PBEsol run on Pd4GeTi (P-6m2), at 9 GPa finished: volume = 14.1 Å³ per atom
MACE-MPA-0 (machine-learned potential) run on Fe2Au3 (I4/mmm, No. 139) finished: volume = 15.8 Å³ per atom
SCAN run on rock-salt TiC finished: volume = 10.1 Å³ per atom; vs lab value: volume = 10.13 Å³/atom (diffraction)
PBEsol run on V2CGe MAX phase finished: volume = 11.6 Å³ per atom